{"compound": "cubic ordered Mg0.25Hg0.75Se", "space_group": "P-43m", "method": "r2SCAN+rVV10", "bulk elastic modulus [GPa]": 52}
{"compound": "monoclinic AgNiF5", "space_group": "C2/c", "method": "r2SCAN+U", "bulk elastic modulus [GPa]": 43}
{"compound": "tetragonal Ag2MgGeTe4", "space_group": "I-4", "method": "r2SCAN+rVV10", "bulk elastic modulus [GPa]": 44}
{"compound": "monoclinic MnCoSi2", "space_group": "P21", "method": "r2SCAN", "bulk elastic modulus [GPa]": 206}
{"compound": "tetragonal Li2Ca2Ta3O10", "space_group": "I4/mmm", "method": "r2SCAN", "bulk elastic modulus [GPa]": 129}
{"compound": "HgNb6Te8", "space_group": "P-3", "method": "r2SCAN+rVV10", "bulk elastic modulus [GPa]": 71}
{"compound": "orthorhombic CsYCdSe3", "space_group": "Cmcm", "method": "r2SCAN+rVV10", "bulk elastic modulus [GPa]": 27}
{"compound": "AlB2-type VB2", "space_group": "P6/mmm", "method": "r2SCAN", "bulk elastic modulus [GPa]": 296, "measured": "bulk modulus = 262 GPa (high-pressure X-ray diffraction)"}
{"compound": "Nd2ZnSi3", "space_group": "Imm2", "method": "r2SCAN", "bulk elastic modulus [GPa]": 90}
{"compound": "hexagonal YPt2Sn", "space_group": "P63/mmc", "method": "r2SCAN", "bulk elastic modulus [GPa]": 141}
{"compound": "tetragonal TaMn2Pt9", "space_group": "P4/mmm", "method": "r2SCAN", "bulk elastic modulus [GPa]": 242}
{"compound": "cubic BiRhTe", "space_group": "P213", "method": "r2SCAN", "bulk elastic modulus [GPa]": 103}
{"compound": "orthorhombic ScNiB4", "space_group": "Pbam", "method": "r2SCAN", "bulk elastic modulus [GPa]": 220}
{"compound": "monoclinic SrSb2", "space_group": "P21/m", "method": "r2SCAN+rVV10", "bulk elastic modulus [GPa]": 37}
{"compound": "Pd5Se4", "space_group": "I4/m", "method": "r2SCAN", "bulk elastic modulus [GPa]": 70}
{"compound": "tetragonal YHf2Ru3", "space_group": "P4/mmm", "method": "r2SCAN", "bulk elastic modulus [GPa]": 174}
{"compound": "Ho3Cu2Ga4", "space_group": "P3m1", "method": "r2SCAN", "bulk elastic modulus [GPa]": 85}
{"compound": "monoclinic Ho2Ta2C3", "space_group": "C2/m", "method": "r2SCAN", "bulk elastic modulus [GPa]": 167}
{"compound": "tetragonal LiPd6Te", "space_group": "I4/mmm", "method": "r2SCAN", "bulk elastic modulus [GPa]": 143}
{"compound": "trigonal LiNb2Se4", "space_group": "P-3m1", "method": "r2SCAN+rVV10", "bulk elastic modulus [GPa]": 56}
{"compound": "tetragonal CrSnAsO6", "space_group": "P42nm", "method": "r2SCAN+U", "bulk elastic modulus [GPa]": 227}
{"compound": "cubic Sc3Ga5O12", "space_group": "Ia-3d", "method": "r2SCAN", "bulk elastic modulus [GPa]": 182}
{"compound": "LaAgO3", "space_group": "Pnma", "method": "r2SCAN", "bulk elastic modulus [GPa]": 107}
{"compound": "orthorhombic ScTi4N5", "space_group": "Immm", "method": "r2SCAN", "bulk elastic modulus [GPa]": 277}
{"compound": "hexagonal TlSc4N3", "space_group": "P63/mmc", "method": "r2SCAN", "bulk elastic modulus [GPa]": 143}
{"compound": "Au2GeP2", "space_group": "C2/m", "method": "r2SCAN", "bulk elastic modulus [GPa]": 93}
{"compound": "monoclinic rubidium tantalate", "space_group": "C2/m", "method": "r2SCAN", "bulk elastic modulus [GPa]": 76}
{"compound": "rhombohedral LuAuO2", "space_group": "R-3m", "method": "r2SCAN", "bulk elastic modulus [GPa]": 134}
{"compound": "PrNiIn4", "space_group": "Cmcm", "method": "r2SCAN", "bulk elastic modulus [GPa]": 74}
{"compound": "monoclinic Mg2Ni3O8", "space_group": "C2/m", "method": "r2SCAN+U", "bulk elastic modulus [GPa]": 160}
{"compound": "LaMnInO5", "space_group": "Pbam", "method": "r2SCAN+U", "bulk elastic modulus [GPa]": 163}
{"compound": "rhombohedral CaNi3", "space_group": "R-3m", "method": "r2SCAN+rVV10", "bulk elastic modulus [GPa]": 121}